## ZrVI6 [P-31m]
rev-vdW-DF2 results
formation energy from the elements: -1.1 eV per atom

## trigonal Pb₃Ge₃S₂Se₄ [P3̄m1, trigonal]
PBEsol results
c44: 58.65 GPa
isotropic Poisson ratio (VRH): 0.245
polycrystalline P-wave velocity: 3.973 km/s
vt (polycrystal): 2.309 km/s
elastic-constant Debye temperature TD: 265.0 K

## CaF2 [P63/mmc], at 12 GPa
PBEsol+D3 results
cell volume per atom: 10 A^3/atom
experimental value: CaF2 (Fm-3m) at ambient pressure: volume = 13.50 Å³/atom (100 K, diffraction)

## Ba2RuFeO6 [Fm-3m], +1.5% uniaxial strain along [111]
r2SCAN+rVV10 results
highest spin moment of any atom: 4.042 μ_B

## cubic CdNiMg₂ [Fm3̄m, cubic]
HSE12s results
electronic density of states near the Fermi level (within about 0.2 eV): 0.302 states/eV per atom
⟨vF⟩: 11.41 10⁵ m/s
Hill-averaged shear modulus GH: 24.53 GPa
VRH-averaged elastic modulus E: 65.60 GPa
c11: 78.52 GPa
c12: 61.36 GPa

## triclinic C₁₀H₁₀FeN₄O₁₀ [P1̄, triclinic]
mTASK results
highest spin moment of any atom: 3.790 μ_B

## Ir7Pb [Fm-3m]
PBEsol results
bulk modulus: 324 GPa

## cubic SnIrCoMg [F4̄3m, cubic]
r2SCAN results
bulk modulus: 140 GPa

## hexagonal Al₃CuNiPdZr₃ [P6̄, hexagonal], biaxially strained by +0.75% in the (112̄0) plane
MACE-MPA-0 (machine-learned potential) results
cell volume per atom: 17 A^3/atom

## trigonal TaVSiC₃ [P3m1, trigonal]
LAK results
electronic density of states near the Fermi level (within about 0.2 eV): 0.413 states/eV per atom

## orthorhombic LaGaSbBi [C222₁, orthorhombic]
revTPSS results
remark: doubtful: it includes the strain energy of another functional's geometry
formation energy from the elements: -0.7 eV per atom

## iodide of Millon's base (Hg₂NI)
PET-MAD-S 1.6 (machine-learned potential) results
Hill-averaged shear modulus GH: 11.88 GPa
VRH-averaged elastic modulus E: 33.19 GPa
c11: 73.14 GPa
c12: 48.22 GPa
c13: 37.89 GPa
c33: 90.76 GPa

## monoclinic C₅H₅BrIN [P2₁/m, monoclinic]
r2SCAN+D3(BJ) results
remark: doubtful
mh* (harmonic average over directions): 4.510 mₑ

## cubic ReU₃O₁₂ [Im3̄m, cubic], +2.25% biaxial strain parallel to (110), zero out-of-plane strain
PET-OMat-S (machine-learned potential) results
E(ε) − E(0): 16.42 meV/atom
half-trace of the in-plane stress tensor (compression negative): 6.366 GPa

## rhombohedral YbOCl [R3̄m, rhombohedral], -2% strain applied along the [112̄0] axis
HSE06+D3 results
remark: 4f levels left out
computed Eg (direct): 6.508 eV
mh* (harmonic average over directions): 1.904 mₑ
E(ε) − E(0): 3.046 meV/atom
uniaxial stress (+ tensile, − compressive): -2.628 GPa

## monoclinic Pt₂Ta₂S₆TeSe [Cm, monoclinic]
PBEsol results
⟨dNN⟩ (Ta site, 5-fold coordination): 2.482 angstrom

## triclinic Ag₂BaSiTeS₂Se [P1, triclinic]
HSE06 results
remark: doubtful: it includes the strain energy of another functional's geometry
formation energy from the elements: -0.9 eV per atom

## orthorhombic PtNb₈ [Fmmm, orthorhombic]
r2SCAN results
density: 9.851 g/cm^3
mean nearest-neighbour distance: 2.814 angstrom
unit-cell edge length a: 4.625 angstrom
cell length b: 9.865 angstrom
c-axis length: 13.87 angstrom
⟨dNN⟩ (Pt site, 8-fold coordination): 2.833 angstrom

## C28H14Cl2N4 [P-1], +2.25% biaxial strain in the (001) plane
rVV10 results
min. optical phonon freq. at Γ (imag. as negative): 48.85 cm^-1

## trigonal BiMgKI₆ [P312, trigonal], under 3 GPa pressure
rSCAN results
remark: doubtful
mh* (harmonic average over directions): 1.395 mₑ

## hexagonal FeGe [P6/mmm, hexagonal], uniaxial ε_[112̄0] = +2.4%, ε⊥ = 0
rMS-RPBEl results
net magnetic moment μ: 0.7 μB per atom
experimental value: FeGe (P213): net moment = 0.5 μB/atom (on a bulk sample)

## TiNi6Si [P4/mmm]
PET-OMat-S (machine-learned potential) results
Hill-averaged shear modulus GH: 95.28 GPa
VRH-averaged elastic modulus E: 247.3 GPa
c11: 292.9 GPa
c12: 154.9 GPa
c13: 163.6 GPa
c33: 282.2 GPa

## Ti3NbSe8 [P-6m2]
rev-vdW-DF2 results
computed electronic band gap: 0.0 eV

## cubic VCsN₂ [Fd3̄m, cubic], +1% strain applied along the [110] axis
vdW-DF3-opt1 results
cell volume per atom: 18 A^3/atom